Ho2Si4CN6 (P21/c): calculated and measured properties

Bulk modulus
- calculated, r2SCAN: 182 GPa
- measured: 162 GPa (nitridocarbidosilicate, powder, high-pressure experiment)